GAM gives the (10-10) facet of trigonal Ni2AuCuSn4 intermetallic in #164 (film thickness 10.5 Å) (remark: doubtful: it includes the strain energy of another functional's geometry) an E_surf of 0.65 J m⁻². GGA-PBEsol gives MnRhAs in P63mc a B_0 of 154 GPa. In experiments on MnRhAs (P-62m), the bulk modulus is 117.2 GPa (high-pressure X-ray diffraction). r2SCAN+SOC predicts that the (110) facet of orthorhombic TiNb2Mo3 intermetallic in #38 (film thickness 7.8 Å) has a density of states within about 0.2 eV of the Fermi energy of 1.134 states/eV per atom. GGA-PBEsol gives Mg substituting for In (site 3 of 3) in In3Ga5P2As6 in P1 (1 in 6) a computed electronic gap between occupied and empty levels of 0.000 eV. PET-MAD-S 1.6 (machine-learned potential) predicts that PtCu6 in R-3m has an atomic volume of 12.2 A^3/atom. TASK gives a Pd dopant on a Pt site (Pd_Pt) in tetragonal francium platinum hydride (Fr2PtH2) in #139 (1 of 5 replaced) a computed maximum gap around the Fermi energy of 2.383 eV and a computed electronic gap between occupied and empty levels of 2.383 eV. rVV10 predicts that a sheet of CrS2 in R3m (4 layers) has a hole eff. mass (directional harmonic avg.) of 1.621 m_0. SevenNet-0 (machine-learned potential) predicts that orthorhombic TaMo2W6 intermetallic in #44 has a transverse elastic wave velocity in the polycrystal of 1.329 km s⁻¹ and a Debye temperature from elastic constants of 177.6 K.